DFT results

formula, symmetry, system, theory, average volume per atom [A^3/atom], experiment
HgCN2 (mercuric cyanamide), P21/c, -0.5% (001) biaxial strain, r2SCAN+rVV10, 15.0, unstrained HgCN2 (P21/c): volume = 15.25 Å³/atom (diffraction)
Zr2S3, C2/m, uniaxial strain ∥ [100]: -0.75%, SevenNet-0 (machine-learned potential), 20.6, -
Pt3Ni3Ge4, Cm, at 10 GPa, MACE-MPA-0 (machine-learned potential), 14.1, -
Mg4RuAg3, P4/mmm, -, PET-OMat-S (machine-learned potential), 17.7, -
Zr5Al2C3, R-3m, -, HSE06, 16.4, -
Ca2PdGa3, Fmmm, -, PET-OMat-S (machine-learned potential), 21.5, -
FePtCu2, I-4m2, -, PBEsol, 12.4, -
YZnAl, P63/mmc, -3.6% biaxial strain in the (0001) plane, SevenNet-0 (machine-learned potential), 20.5, -
C17H10FN3O2, P-1, at 3 GPa, rVV10, 8.5, "C17H10FN3O2 (P-1) at ambient pressure: volume = 10.26 Å³/atom (293 K, diffraction)"
tetragonal germanium disulphide, I-42d, -, B3PW91, 25.0, volume = 22.88 Å³/atom (diffraction)
Ag7Al, I4/mmm, -, r2SCAN, 17.0, -
Cs2Cu2ZrTe4, P2, C222 order with 50% unlike pairs, PET-OMAD-S (machine-learned potential), 32.7, -
Ti3CoPd2Ge3, Amm2, -0.5% (001) biaxial strain, PET-OMat-S (machine-learned potential), 15.1, -
YAuOS, Cmme, +2% (001) biaxial strain, PET-OMat-S+D3(BJ) (machine-learned potential), 17.5, -
Ti2Al3Pt3, R-3m, -, EAM (force field), 16.0, -
SrO, Pm-3m, -, r2SCAN, 15.0, "SrO (Fm-3m): volume = 17.19 Å³/atom (298 K, diffraction)"